Calculated properties

Calculations on cubic Ru2MnSb (Fm-3m) with r²SCAN+rVV10 yield a calculated energy band gap of 0.00 eV.
With r²SCAN+rVV10, we obtain for orthorhombic Cu2AlBS4 (P2221) (no spin) a calculated energy band gap of 2.20 eV.
In experiments on SrTiN2 (P4/nmm), the band gap is 1.63 eV (polycrystal, optical absorption edge). Calculations on tetragonal SrTiN2 (P4/nmm) with hybrid DFT (HSE06) yield a calculated energy band gap of 1.96 eV.
With r²SCAN+D4, we obtain for monoclinic La3Bi5O8Te4 (Cm) a calculated energy band gap of 1.42 eV.